Simulation summary

HSE run on L21 Rh2CuSn, (1 1 0)-oriented surface, 4.3 Å film finished: computed band-gap energy = 0.00 eV
r²SCAN run on ZrPtZnIn, (110) film, about 9 Å thick, with Al for the outermost In (remark: doubtful: the gap is so narrow that the bands may be crossed or inverted) finished: computed band-gap energy = 0.03 eV
sX-LDA run on LaCN2F (space group No. 63) finished: computed band-gap energy = 3.63 eV
HISS run on HfCo4Ge6 (space group No. 121), (0 0 1)-oriented surface, 12.8 Å film finished: computed band-gap energy = 0.00 eV
r²SCAN run on GdBiO4 (space group P21/c), (001) surface, 3.9 Å film finished: computed band-gap energy = 0.74 eV
HSE run on Li2Ta3N5 (space group No. 12), (0 0 1)-oriented surface, 9.6 Å film finished: computed band-gap energy = 0.00 eV
HSE run on Zr4AuGe (space group No. 124), (1 0 1)-oriented surface, 8.4 Å film finished: computed band-gap energy = 0.00 eV
GGA-PBEsol run on TiNb4C4 (space group I4/m), (001) surface, 8.9 Å film finished: computed band-gap energy = 0.00 eV
WC run on chalcopyrite GaAlAs2 (space group No. 122), (1 1 0)-oriented surface, 6.0 Å film finished: computed band-gap energy = 0.32 eV
r²SCAN run on Sc4RuZn (space group P4/mmm), (110) surface, 9.1 Å film finished: computed band-gap energy = 0.00 eV
HSE run on ScPd2Ga (space group Fm-3m) finished: computed band-gap energy = 0.00 eV
HSE run on YMn2B2 (space group No. 139), (1 0 0)-oriented surface, 5.1 Å film finished: computed band-gap energy = 0.00 eV
r²SCAN+SOC run on MgLaCu2Al (space group No. 119), (1 0 0)-oriented surface, 8.3 Å film finished: computed band-gap energy = 0.00 eV
HSEsol run on Sr2NiGe (space group No. 160), (11-20)-oriented surface, 6.3 Å film finished: computed band-gap energy = 0.00 eV
HSE run on KHoS2 (space group No. 166) (remark: not the ground state; doubtful: the run may have ended in a false, metastable or unconverged electronic or spin state) finished: computed band-gap energy = 1.06 eV
r²SCAN+SOC run on Nb4V2Mo3 (space group No. 164), (11-20)-oriented surface, 6.7 Å film finished: computed band-gap energy = 0.00 eV
PBEsol+DMFT run on TaCo3 (space group No. 194) finished: computed band-gap energy = 0.00 eV
r²SCAN run on HfZrCN (space group No. 119), (1 0 0)-oriented surface, 4.6 Å film finished: computed band-gap energy = 0.00 eV
MS1 run on MgCdHg3Te5 (space group No. 44) (remark: doubtful: the gap is so narrow that the bands may be crossed or inverted) finished: computed band-gap energy = 0.13 eV
HSE run on RbSr2TaO5 (space group No. 71) finished: computed band-gap energy = 4.98 eV
HSE06+D3(BJ) run on NbS2 (space group R3m), sheet, 4 layers finished: computed band-gap energy = 0.00 eV; vs measured: bulk NbS2 (P63/mmc): band gap = 0 eV (a metal, no gap)
HSE run on Sr2P (space group No. 166) finished: computed band-gap energy = 0.00 eV
HSE12s run on RhClI2 (space group No. 12), 2D sheet, 1 layer finished: computed band-gap energy = 2.59 eV
r²SCAN run on WRhPt (space group No. 44), (1 0 0)-oriented surface, 6.8 Å film finished: computed band-gap energy = 0.00 eV
HSE run on YbAgBi (space group P63mc) finished: computed band-gap energy = 0.00 eV
vdW-DF3-opt1 run on TcPdO4 (space group No. 14) finished: computed band-gap energy = 0.00 eV
GGA-PBEsol run on Sr3Zn3Ga (space group No. 2), (0 1 0)-oriented surface, 11.1 Å film finished: computed band-gap energy = 0.00 eV
r²SCAN run on Ag2CuAl2 (space group No. 160) finished: computed band-gap energy = 0.00 eV
mBEEF run on Ti2V2Ir (space group I4/mmm) finished: computed band-gap energy = 0.00 eV
HSE run on Ca3CuN2O (space group No. 123), (1 1 0)-oriented surface, 7.4 Å film finished: computed band-gap energy = 0.00 eV
r²SCAN+D3(BJ)-ATM run on CaCuSn (space group No. 129) finished: computed band-gap energy = 0.00 eV
HSE run on Mg4Sc5Al (space group P4/mmm), (110) surface, 5.0 Å film finished: computed band-gap energy = 0.00 eV